Computed values

Q: What does DFT-HSE06 give for Fe2P2O7 (C2/m)?
A: The calculated Eg^dir is 4.06 eV.

Q: What does DFT-HSE06 give for ZnSc2S4 (Fd-3m)?
A: The calculated Eg^dir is 1.57 eV and the calculated band gap including spin-orbit coupling is 1.54 eV.
When it is measured, the band gap is 2.07 eV (powder, diffuse reflectance).

Task: estimate the DFT-HSE06 result for K2RuCl6 (C2/m).
Answer: calculated Eg^dir 1.79 eV

Task: estimate the DFT-HSE06 result for Cs3PbGe2Br9 (P-3m1).
Answer: calculated Eg^dir 1.27 eV, calculated band gap including spin-orbit coupling 0.66 eV and calculated Eg^dir (with SOC) 0.66 eV